| formula | space group | case | experimental value | theory | remark | result |
|---|---|---|---|---|---|---|
| Ba$_{2}$CrTaO$_{6}$ | Fm$\bar{3}$m, cubic | - | - | PBEsol+SOC | not the ground state | maximum local spin moment 2.682 μB; magnitude of the largest atomic orbital magnetic moment 0.049 μB |
| ScSbMn$_{2}$O$_{6}$ | R3, rhombohedral | - | ordered moment = 4.62 μB (for Mn, 4 K, neutron powder diffraction) | r2SCAN meta-GGA | not the ground state | maximum local spin moment 4.325 μB |
| Cs$_{2}$MoF$_{5}$ | P4/mmm, tetragonal | -1.5% biaxial strain parallel to (001) | - | HLE17 | not the ground state | maximum local spin moment 2.661 μB |
| orthorhombic GdScO$_{3}$ | - | +1% uniaxial deformation along [100] | - | r2SCAN meta-GGA | - | maximum local spin moment 6.917 μB; energy relative to the unstrained structure 0.949 meV/atom; uniaxial tensile stress (negative in compression) 2.433 GPa |
| rutile-type CrO$_{2}$ | - | - | - | HSE06 hybrid DFT | not the ground state | maximum local spin moment 1.737 μB |
| Cs$_{2}$VI$_{3}$F | Immm, orthorhombic | +2% uniaxial deformation along [010] | - | HSE06 hybrid DFT | - | maximum local spin moment 2.477 μB; energy relative to the unstrained structure 1.496 meV/atom; uniaxial tensile stress (negative in compression) 0.623 GPa |
| SrCuO6I | P312 | +0.75% uniaxial strain along [1-100] | - | AM05 | - | maximum local spin moment 0.826 μB; energy relative to the unstrained structure -21.42 meV/atom; uniaxial tensile stress (negative in compression) 1.024 GPa |
| Ca$_{2}$FeO$_{3}$ | Immm, orthorhombic | - | - | r²SCAN+rVV10 | not the ground state | maximum local spin moment 3.548 μB |
| MoTlOCl$_{4}$ | C2, monoclinic | - | - | M05-2X | - | maximum local spin moment 0.908 μB |
| Pr$_{2}$Sn$_{2}$O$_{5}$S$_{2}$ | I4/mmm, tetragonal | - | - | HISS | - | maximum local spin moment 1.938 μB |
| CuBi$_{2}$F$_{8}$ | C2/m, monoclinic | - | - | r²SCAN+rVV10 | - | maximum local spin moment 0.793 μB |
| ordered EuSe$_{0.25}$Te$_{0.75}$ | R$\bar{3}$m, rhombohedral | - | - | HSE06 hybrid DFT | - | maximum local spin moment 6.960 μB |
| AgMnAlTe$_{3}$ | Cm, monoclinic | - | - | HSE06 hybrid DFT | not the ground state | maximum local spin moment 4.629 μB |
| Sr$_{2}$RuAlO$_{6}$ | Fm$\bar{3}$m, cubic | +1% biaxial strain parallel to (001) | - | HSE12s | not the ground state | maximum local spin moment 1.862 μB; energy relative to the unstrained structure 2.421 meV/atom; mean biaxial stress (tension positive) 3.408 GPa |
| cubic perovskite RbVF$_{3}$ | - | - | - | r²SCAN+D3(BJ) | - | maximum local spin moment 2.413 μB |
| SrCrF6 | P312 | on the lattice of SrMoF6 | - | r2SCAN meta-GGA | - | maximum local spin moment 1.736 μB |
| Cs$_{2}$KMoF$_{6}$ | Fm$\bar{3}$m, cubic | - | - | r²SCAN+D3(BJ)-ATM | - | maximum local spin moment 1.968 μB |
| GdPdSb | F-43m | - | - | r2SCAN meta-GGA | - | maximum local spin moment 6.821 μB |
| CrSiTe3 | R-3 | +1.6% uniaxial strain along [1-100] | unstrained CrSiTe3 (rhombohedral van der Waals layered, R-3): ordered moment = 2.8 μB (single crystal, for Cr, 2 K, isothermal magnetization) | DFT-LDA | - | maximum local spin moment 3.526 μB |
| Li$_{2}$GaVO$_{4}$ | I$\bar{4}$, tetragonal | - | - | r2SCAN meta-GGA | doubtful: two programs disagree under PBEsol | maximum local spin moment 1.570 μB |
| CsLiMnTe$_{2}$ | I$\bar{4}$m2, tetragonal | +1.6% equibiaxial strain in (001), other strain components zero | - | LAK | not the ground state | maximum local spin moment 4.425 μB |
| MgMnO3 | R-3 | - | ordered moment = 2.527 μB (for Mn, 3 K, powder neutron diffraction) | DFT-LDA | not the ground state | maximum local spin moment 2.926 μB |
| K$_{2}$CoF$_{2}$Br$_{2}$ | C2/m, monoclinic | - | - | GGA-PBEsol | - | maximum local spin moment 2.432 μB |
| K$_{2}$NiF$_{2}$Br$_{2}$ | C2/m, monoclinic | - | - | r²SCAN+rVV10 | - | maximum local spin moment 1.628 μB |